Calculated properties

B20 manganese monosilicide by PET-OMATPES (a learned potential that was trained on r²SCAN), at its own relaxed structure and not DFT's => average volume per atom 11.3 A^3/atom [experiment: volume 11.84 Å³/atom (diffraction)]